Crystal  Space group  System  Functional  Remark  Highest optical phonon frequency at Γ [cm^-1]  experiment
trigonal HgO (mercury oxide)  P3221, trigonal  [0001] axis strained by +2.4%, remaining dimensions unchanged  rVV10  without LO-TO splitting  535  -
BaZn2Al  R-3m  -  DFT-LDA  without LO-TO splitting  327  -
monoclinic Bi4Te4SeS  P2/m, monoclinic  at the lattice parameters of Sn4Te4SeS  rVV10  without LO-TO splitting  182  -
trigonal Na2PdF6 (sodium palladium fluoride)  P-3m1, trigonal  at 5 GPa  GGA-PBEsol  without LO-TO splitting  624  -
trigonal Pt3VSe2Te6  P3m1, trigonal  -  r2SCAN+rVV10  without LO-TO splitting  270  -
orthorhombic Rb2TlKH4 (rubidium thallium potassium hydride)  Cmmm, orthorhombic  at the lattice parameters of CsRb2KH4  revPBE0  without LO-TO splitting  694  -
trigonal Ba3Ag2Cd2As4 (barium silver cadmium arsenide)  P-3m1, trigonal  -  HSE  without LO-TO splitting  167  -
Th2NAsO  P3m1  +1.5% biaxial strain in the (0001) plane, other dimensions held  r²SCAN  without LO-TO splitting  486  -
orthorhombic Na2PdS2 (sodium palladium sulfide)  Cmc21, orthorhombic  -  SevenNet-l3i5 (machine-learned potential)  without LO-TO splitting  299  -
triclinic PdPtSn2S8 (palladium platinum tin sulfide)  P-1, triclinic  +2.4% biaxial strain parallel to (100)  rVV10  without LO-TO splitting  309  -
Hf2Rh  I4/mcm  -  GGA-PBEsol  without LO-TO splitting  222  -
monoclinic Sr2GeO4  P21/m, monoclinic  at 4 GPa  r²SCAN  without LO-TO splitting  768  -
Ti2AlN MAX phase  -  -1% biaxial strain parallel to (0001)  r²SCAN  without LO-TO splitting  614  -
monoclinic LiPbCl3 (lithium lead chloride)  Pm, monoclinic  -  SevenNet-0 (machine-learned potential)  without LO-TO splitting  321  -
tetragonal AgIn3As2S2  P-4m2, tetragonal  at 3 GPa  HSE  without LO-TO splitting  308  -
CsInTe2  I-4m2  -  GGA-PBEsol  without LO-TO splitting  181  -
rhombohedral Pb4CdS3Se2  R3m, rhombohedral  -  r²SCAN  without LO-TO splitting  235  -
Hg4BeSe2Te3  Imm2  -  GGA-PBEsol  without LO-TO splitting  412  -
tetragonal intermetallic Mg2Pd3Zn  P4/mmm, tetragonal  -  SevenNet-0 (machine-learned potential)  doubtful: it relaxed to a cell whose proportions differ from the given one's by over 8%; without LO-TO splitting  273  -
rhombohedral ordered InSe0.75S0.25  R3m, rhombohedral  +2% biaxial strain parallel to (0001)  HSE06+D3(BJ)  without LO-TO splitting  263  -
InGa3Sb4  R3m  -  PET-MAD-S 1.6 (machine-learned potential)  without LO-TO splitting  217  -
In4AlPAs4  R3m  -1% uniaxial strain along [11-20]  GGA-PBEsol  without LO-TO splitting  354  -
orthorhombic GaBiO4 (gallium bismuth oxide)  Cmmm, orthorhombic  [100], [001] shear strain component = +6.75%  DFT-LDA  without LO-TO splitting  724  -
NaAgS  Cmme  -  DFT-LDA  without LO-TO splitting  349  -
tetragonal intermetallic BaAg2Sn2  I4/mmm, tetragonal  -  r²SCAN  without LO-TO splitting  148  -
orthorhombic ordered Ga0.75Al0.25P  Pmm2, orthorhombic  -  GGA-PBEsol  without LO-TO splitting  442  -
CsGeSb  P3m1  -  PET-MAD-S 1.6+D3(BJ) (machine-learned potential)  without LO-TO splitting  195  -
FePt2Ni  P4/mmm  -  MACE-MPA-0 (machine-learned potential)  without LO-TO splitting  207  -
GaSb  R-3m  -  r²SCAN  without LO-TO splitting  247  GaSb (F-43m): highest zone-centre phonon = 226 cm⁻¹ (by Raman scattering, on a bulk sample)
Ta2Pd  I4/mmm  -  HSE  without LO-TO splitting  172  -
α′-Ag3In  Pm-3m, cubic  [111] axis strained by +1%, remaining dimensions unchanged  HSE  without LO-TO splitting  141  -
tetragonal intermetallic MoNi2Al  P4/mmm, tetragonal  -  MACE-MPA-0 (machine-learned potential)  without LO-TO splitting  286  -